First-principles data

LiCuO2 (I41/amd) by r2SCAN+U+rVV10, harmonic -> lowest optical phonon frequency at Γ from r2SCAN+U (negative if imaginary) 213 cm^-1, highest Γ-point phonon frequency without LO-TO splitting (r2SCAN+U) 555 cm^-1, lowest vibrational frequency among modes that double the unit cell (r2SCAN with Hubbard U, negative for an unstable mode) 142 cm^-1, wavenumber of the largest imaginary mode at the r²SCAN+U level (written as negative, 0 if absent) 0 cm^-1, maximum phonon frequency ω$_{max}$ calculated with r²SCAN+U 590 cm^-1, r²SCAN+U mean phonon frequency ⟨ω⟩ 371 cm^-1
trigonal strontium nickel oxide (Sr$_4$Ni$_3$O$_9$) (P321, No. 150) by harmonic phonons (r2SCAN+U, with PBEsol+U's Born charges) -> lowest optical phonon frequency at Γ from r2SCAN+U (negative if imaginary) 33 cm^-1, highest Γ-point phonon frequency without LO-TO splitting (r2SCAN+U) 674 cm^-1, lowest vibrational frequency among modes that double the unit cell (r2SCAN with Hubbard U, negative for an unstable mode) -34 cm^-1, wavenumber of the largest imaginary mode at the r²SCAN+U level (written as negative, 0 if absent) -34 cm^-1, maximum phonon frequency ω$_{max}$ calculated with r²SCAN+U 680 cm^-1
monoclinic copper nickel oxide (CuNi$_4$O$_5$) (C2/m, No. 12) by harmonic phonons (r2SCAN+U, with PBEsol+U's Born charges) -> lowest optical phonon frequency at Γ from r2SCAN+U (negative if imaginary) 184 cm^-1, highest Γ-point phonon frequency without LO-TO splitting (r2SCAN+U) 513 cm^-1, lowest vibrational frequency among modes that double the unit cell (r2SCAN with Hubbard U, negative for an unstable mode) -236 cm^-1, wavenumber of the largest imaginary mode at the r²SCAN+U level (written as negative, 0 if absent) -243 cm^-1, maximum phonon frequency ω$_{max}$ calculated with r²SCAN+U 571 cm^-1
triclinic vanadium tungsten oxide (V$_2$W$_2$O$_{11}$) (P$\bar{1}$, No. 2) by r2SCAN+U, harmonic -> lowest optical phonon frequency at Γ from r2SCAN+U (negative if imaginary) 25 cm^-1, highest Γ-point phonon frequency without LO-TO splitting (r2SCAN+U) 1077 cm^-1, lowest vibrational frequency among modes that double the unit cell (r2SCAN with Hubbard U, negative for an unstable mode) 22 cm^-1, wavenumber of the largest imaginary mode at the r²SCAN+U level (written as negative, 0 if absent) 0 cm^-1, maximum phonon frequency ω$_{max}$ calculated with r²SCAN+U 1092 cm^-1, r²SCAN+U mean phonon frequency ⟨ω⟩ 406 cm^-1
CdMn7O12 (Im-3) by r2SCAN+U, harmonic -> lowest optical phonon frequency at Γ from r2SCAN+U (negative if imaginary) 71 cm^-1, highest Γ-point phonon frequency without LO-TO splitting (r2SCAN+U) 593 cm^-1, lowest vibrational frequency among modes that double the unit cell (r2SCAN with Hubbard U, negative for an unstable mode) 55 cm^-1, wavenumber of the largest imaginary mode at the r²SCAN+U level (written as negative, 0 if absent) 0 cm^-1, maximum phonon frequency ω$_{max}$ calculated with r²SCAN+U 593 cm^-1, r²SCAN+U mean phonon frequency ⟨ω⟩ 333 cm^-1
perovskite cerium(III) vanadium(III) oxide (Pnma, No. 62) by harmonic phonons (r2SCAN+U, with PBEsol+U's Born charges) -> lowest optical phonon frequency at Γ from r2SCAN+U (negative if imaginary) 87 cm^-1, r²SCAN+U mean phonon frequency ⟨ω⟩ 327 cm^-1, vibrational zero-point energy at the r2SCAN+U level 60.8 meV atom⁻¹, maximum phonon frequency ω$_{max}$ calculated with r²SCAN+U 677 cm^-1, square root of the one-axis MSD of vanadium atoms at 0 K calculated with r²SCAN+U 0.0359 angstrom, V mean force constant ⟨F⟩ from r2SCAN+U 319 N/m
orthorhombic lithium copper oxide (Li$_5$CuO$_3$) (Imm2, No. 44) by r2SCAN+U, harmonic -> lowest optical phonon frequency at Γ from r2SCAN+U (negative if imaginary) 99 cm^-1, highest Γ-point phonon frequency without LO-TO splitting (r2SCAN+U) 632 cm^-1, lowest vibrational frequency among modes that double the unit cell (r2SCAN with Hubbard U, negative for an unstable mode) 57 cm^-1, wavenumber of the largest imaginary mode at the r²SCAN+U level (written as negative, 0 if absent) 0 cm^-1, maximum phonon frequency ω$_{max}$ calculated with r²SCAN+U 695 cm^-1, r²SCAN+U mean phonon frequency ⟨ω⟩ 382 cm^-1
La3YCr4O16 (P1) by harmonic phonons (r2SCAN+U, with PBEsol+U's Born charges) -> lowest optical phonon frequency at Γ from r2SCAN+U (negative if imaginary) 70 cm^-1, highest Γ-point phonon frequency without LO-TO splitting (r2SCAN+U) 880 cm^-1, lowest vibrational frequency among modes that double the unit cell (r2SCAN with Hubbard U, negative for an unstable mode) 48 cm^-1, wavenumber of the largest imaginary mode at the r²SCAN+U level (written as negative, 0 if absent) 0 cm^-1, maximum phonon frequency ω$_{max}$ calculated with r²SCAN+U 932 cm^-1, r²SCAN+U mean phonon frequency ⟨ω⟩ 363 cm^-1
NiBaO2 (Cmcm) by r2SCAN+U, harmonic -> lowest optical phonon frequency at Γ from r2SCAN+U (negative if imaginary) 36 cm^-1, highest Γ-point phonon frequency without LO-TO splitting (r2SCAN+U) 600 cm^-1, lowest vibrational frequency among modes that double the unit cell (r2SCAN with Hubbard U, negative for an unstable mode) 35 cm^-1, wavenumber of the largest imaginary mode at the r²SCAN+U level (written as negative, 0 if absent) 0 cm^-1, maximum phonon frequency ω$_{max}$ calculated with r²SCAN+U 628 cm^-1, r²SCAN+U mean phonon frequency ⟨ω⟩ 301 cm^-1
monoclinic lithium chromium oxide (Li$_2$CrO$_3$) (C2/c, No. 15) by harmonic phonons (r2SCAN+U, with PBEsol+U's Born charges) -> lowest optical phonon frequency at Γ from r2SCAN+U (negative if imaginary) 188 cm^-1, r²SCAN+U mean phonon frequency ⟨ω⟩ 417 cm^-1, vibrational zero-point energy at the r2SCAN+U level 77.5 meV atom⁻¹, maximum phonon frequency ω$_{max}$ calculated with r²SCAN+U 880 cm^-1
orthorhombic potassium metavanadate (Pbcm, No. 57) by r2SCAN+U, harmonic -> lowest optical phonon frequency at Γ from r2SCAN+U (negative if imaginary) 42 cm^-1, highest Γ-point phonon frequency without LO-TO splitting (r2SCAN+U) 1001 cm^-1, lowest vibrational frequency among modes that double the unit cell (r2SCAN with Hubbard U, negative for an unstable mode) 23 cm^-1, wavenumber of the largest imaginary mode at the r²SCAN+U level (written as negative, 0 if absent) 0 cm^-1, maximum phonon frequency ω$_{max}$ calculated with r²SCAN+U 1019 cm^-1, r²SCAN+U mean phonon frequency ⟨ω⟩ 354 cm^-1
tetragonal copper oxide (Cu$_3$O$_4$) (P4/m, No. 83) by harmonic phonons (r2SCAN+U, with PBEsol+U's Born charges) -> lowest optical phonon frequency at Γ from r2SCAN+U (negative if imaginary) 37 cm^-1, highest Γ-point phonon frequency without LO-TO splitting (r2SCAN+U) 679 cm^-1, lowest vibrational frequency among modes that double the unit cell (r2SCAN with Hubbard U, negative for an unstable mode) 16 cm^-1, wavenumber of the largest imaginary mode at the r²SCAN+U level (written as negative, 0 if absent) 0 cm^-1, maximum phonon frequency ω$_{max}$ calculated with r²SCAN+U 687 cm^-1, r²SCAN+U mean phonon frequency ⟨ω⟩ 382 cm^-1
cubic magnesium vanadium oxide (Mg$_3$VO$_4$) (Pm$\bar{3}$m, No. 221) by harmonic phonons (r2SCAN+U, with PBEsol+U's Born charges) -> lowest optical phonon frequency at Γ from r2SCAN+U (negative if imaginary) 245 cm^-1, highest Γ-point phonon frequency without LO-TO splitting (r2SCAN+U) 535 cm^-1, lowest vibrational frequency among modes that double the unit cell (r2SCAN with Hubbard U, negative for an unstable mode) 181 cm^-1, wavenumber of the largest imaginary mode at the r²SCAN+U level (written as negative, 0 if absent) 0 cm^-1, maximum phonon frequency ω$_{max}$ calculated with r²SCAN+U 685 cm^-1, r²SCAN+U mean phonon frequency ⟨ω⟩ 383 cm^-1
LiNiPO4 (Imma) by harmonic phonons (r2SCAN+U, with PBEsol+U's Born charges) -> lowest optical phonon frequency at Γ from r2SCAN+U (negative if imaginary) 170 cm^-1, highest Γ-point phonon frequency without LO-TO splitting (r2SCAN+U) 1022 cm^-1, lowest vibrational frequency among modes that double the unit cell (r2SCAN with Hubbard U, negative for an unstable mode) 120 cm^-1, wavenumber of the largest imaginary mode at the r²SCAN+U level (written as negative, 0 if absent) 0 cm^-1, maximum phonon frequency ω$_{max}$ calculated with r²SCAN+U 1113 cm^-1, r²SCAN+U mean phonon frequency ⟨ω⟩ 478 cm^-1
cubic manganese dioxide (Pa$\bar{3}$, No. 205) by harmonic phonons (r2SCAN+U, with PBEsol+U's Born charges) -> lowest optical phonon frequency at Γ from r2SCAN+U (negative if imaginary) 211 cm^-1, highest Γ-point phonon frequency without LO-TO splitting (r2SCAN+U) 663 cm^-1, lowest vibrational frequency among modes that double the unit cell (r2SCAN with Hubbard U, negative for an unstable mode) 151 cm^-1, wavenumber of the largest imaginary mode at the r²SCAN+U level (written as negative, 0 if absent) 0 cm^-1, maximum phonon frequency ω$_{max}$ calculated with r²SCAN+U 689 cm^-1, r²SCAN+U mean phonon frequency ⟨ω⟩ 435 cm^-1; vs experimental value: MnO2 (lambda, delithiated spinel, Fd-3m): highest zone-centre phonon = 640 cm⁻¹ (powder, ex situ Raman mapping)
monoclinic ferric oxide (C2/m, No. 12), element: Fe by harmonic phonons (r2SCAN+U, with PBEsol+U's Born charges) -> lowest optical phonon frequency at Γ from r2SCAN+U (negative if imaginary) 111 cm^-1, highest Γ-point phonon frequency without LO-TO splitting (r2SCAN+U) 758 cm^-1, lowest vibrational frequency among modes that double the unit cell (r2SCAN with Hubbard U, negative for an unstable mode) 61 cm^-1, wavenumber of the largest imaginary mode at the r²SCAN+U level (written as negative, 0 if absent) 0 cm^-1, maximum phonon frequency ω$_{max}$ calculated with r²SCAN+U 786 cm^-1, r²SCAN+U mean phonon frequency ⟨ω⟩ 363 cm^-1; vs experimental value: Fe2O3 (corundum-type alpha, R-3c): highest zone-centre phonon = 614 cm⁻¹ (powder, Raman)
tetragonal rubidium neptunium oxide (Rb$_2$NpO$_4$) (I4/mmm, No. 139) by harmonic phonons (r2SCAN+U, with PBEsol+U's Born charges) -> lowest optical phonon frequency at Γ from r2SCAN+U (negative if imaginary) 81 cm^-1, highest Γ-point phonon frequency without LO-TO splitting (r2SCAN+U) 670 cm^-1, lowest vibrational frequency among modes that double the unit cell (r2SCAN with Hubbard U, negative for an unstable mode) 22 cm^-1, wavenumber of the largest imaginary mode at the r²SCAN+U level (written as negative, 0 if absent) 0 cm^-1, maximum phonon frequency ω$_{max}$ calculated with r²SCAN+U 764 cm^-1, r²SCAN+U mean phonon frequency ⟨ω⟩ 247 cm^-1
Li2TiO3 (C2/c) by r2SCAN+U, harmonic -> lowest optical phonon frequency at Γ from r2SCAN+U (negative if imaginary) 102 cm^-1, highest Γ-point phonon frequency without LO-TO splitting (r2SCAN+U) 722 cm^-1, lowest vibrational frequency among modes that double the unit cell (r2SCAN with Hubbard U, negative for an unstable mode) 66 cm^-1, wavenumber of the largest imaginary mode at the r²SCAN+U level (written as negative, 0 if absent) 0 cm^-1, maximum phonon frequency ω$_{max}$ calculated with r²SCAN+U 807 cm^-1, r²SCAN+U mean phonon frequency ⟨ω⟩ 394 cm^-1